DFT results

1. ordered Mg0.5Zn0.5O (space group No. 12): GGA-PBEsol volume 9.5 Å³/atom
2. LaSnPt2 (space group P4/mmm): GGA-PBE (remark: without LO-TO splitting) top optical phonon 135 cm-1
3. ordered PbSi0.5Ge1.5 (space group No. 156), same cell size and shape as Sn2SiGe3: GGA-PBE mean distance to the nearest neighbour 2.540 Å, mean distance from the Pb site to its 4 nearest neighbours 2.814 Å
4. cubic scandium dodecaboride, -1.5% (110) biaxial strain: GGA-PBEsol volume 7.5 Å³/atom; vs measured: unstrained ScB12 (Fm-3m): volume 7.80 Å³/atom (diffraction)
5. Cu10HfCa (space group No. 191): PET-OMat-S (machine-learned potential) (remark: without LO-TO splitting) top optical phonon 314 cm-1
6. Nb3Se4 (space group No. 176), same cell size and shape as Nb3Te4: r²SCAN density of states within about 0.4 eV of the Fermi level 0.614 states/eV per atom, shear modulus (Hill average) 16.31 GPa, Young's modulus (Hill average) 33.97 GPa, elastic constant C11 17.01 GPa, elastic constant C12 1.02 GPa, elastic constant C13 6.27 GPa
7. Bi2PdPtSc2 (space group No. 160): SevenNet-0 (machine-learned potential) (remark: without LO-TO splitting) top optical phonon 169 cm-1
8. lithium fluoride: GGA-PBEsol calculated band gap 9.14 eV; vs measured: band gap 14.2 eV
9. Zr2Si3C3Sn2 (space group No. 156), under an applied pressure of 2 GPa: r2SCAN+rVV10 density of states within about 0.2 eV of the Fermi level 0.491 states/eV per atom
10. cubic perovskite VPbO3, alternating spin-up and spin-down (001) planes: GGA-PBE density of states within about 0.4 eV of the Fermi level 0.373 states/eV per atom, largest spin moment on one atom 0.372 μB
11. germanium: GGA-PBE volume 23.9 Å³/atom; vs measured: volume 22.63 Å³/atom (298 K, diffraction)
12. HfSiC2 (space group No. 156): SevenNet-l3i5 (machine-learned potential) (remark: without LO-TO splitting) top optical phonon 833 cm-1
13. Mo3SSe3Te2, 2D form, biaxial strain ε_∥ = +1%: revPBE (remark: doubtful) electron affinity 3.85 eV
14. 4H-carborundum, uniaxial strain ∥ [1-100]: +1.6%: GGA-PBEsol (remark: without LO-TO splitting) top optical phonon 902 cm-1; vs measured: unstrained SiC (3-layer polytype, F-43m): highest zone-centre phonon 795 cm⁻¹ (Raman)
15. GeBi3SbTe7 (space group P3m1), -2.25% biaxial strain in the (0001) plane: GLLB-SC hole mass (harmonic mean over directions) 0.119 m_e
16. Ba2F2ClI (space group No. 99), uniaxial strain ∥ [110]: +1%: GGA-PBEsol static permittivity 9.3
17. CuPt-ordered Ga2PAs (space group R3m): GW (G0W0@LDA) calculated smallest direct gap 1.179 eV; vs measured: GaP0.5As0.5 (alloy, F-43m): smallest direct gap 2.04 eV (polycrystal, 1e+17 carriers per cm³, 300 K, electroreflectance)
18. PtSeTe (space group No. 156), under an applied pressure of 2 GPa: PBE+D3(BJ) lattice constant a 3.907 Å, lattice constant c 4.819 Å, density 10.47 g/cm³, mean distance to the nearest neighbour 2.599 Å, shortest distance from Se to its first shell of neighbours 2.576 Å, longest distance from Se to its first shell of neighbours 2.576 Å
19. ZnCdMg2O4 (space group No. 123): SevenNet-l3i5 (machine-learned potential) bulk modulus 158 GPa
20. ordered In0.5Ga0.5As (space group No. 156): r²SCAN volume 25.6 Å³/atom
21. NiPtCoAl (space group No. 25): PET-OMat-S (machine-learned potential) energy of formation -0.35 eV/atom
22. AsAlN2 (space group No. 156): SevenNet-l3i5 (machine-learned potential) (remark: doubtful: it relaxed to a cell whose proportions differ from the given one's by over 8%) lowest optical phonon at the zone centre (negative if imaginary) 95.55 cm⁻¹
23. WSO6, sheet: SevenNet-0 (machine-learned potential) (remark: without LO-TO splitting) top optical phonon 1396 cm-1
24. Ti2ZrHf3N6 (space group No. 2), +1.6% biaxial (001) strain at constant perpendicular cell length: r²SCAN mean distance to the nearest neighbour 2.221 Å, shortest distance from N to its first shell of neighbours 2.193 Å, longest distance from N to its first shell of neighbours 2.291 Å
25. CdZnO2 (space group P3m1): GGA-PBEsol density 6.242 g/cm³, mean distance to the nearest neighbour 2.040 Å, lattice constant a 3.385 Å, lattice constant c 11.25 Å, mean distance from the Cd site to its 4 nearest neighbours 2.168 Å
26. hcp elemental silver, +1.5% (11-20) biaxial strain: r²SCAN (remark: doubtful: the k-mesh, or the interpolation on it, may be too coarse) energy relative to the unstrained cell 3.952 meV/atom, mean in-plane stress, positive in tension 2.109 GPa
27. gahnite (zinc aluminate): rigid-ion Morse (force field) volume 9.3 Å³/atom; vs measured: volume 9.46 Å³/atom (diffraction)
28. MnMgSe2 (space group No. 164): GGA-PBE (remark: not the ground state) mean electron mass 0.74 m_e
29. PtTe (space group No. 166), -1% (0001) biaxial strain: PBE+D3(BJ) volume 22.2 Å³/atom; vs measured: unstrained PtTe (R-3m): volume 22.65 Å³/atom (diffraction)
30. Mn3GeO5 (space group No. 113): PBE+U net moment 0.00 μB/atom
31. Ga2In2PSb3 (space group No. 160): r²SCAN density of states within about 0.2 eV of the Fermi level 0.070 states/eV per atom
32. AgZr2 (space group No. 139): r²SCAN (remark: without LO-TO splitting) top optical phonon 203 cm-1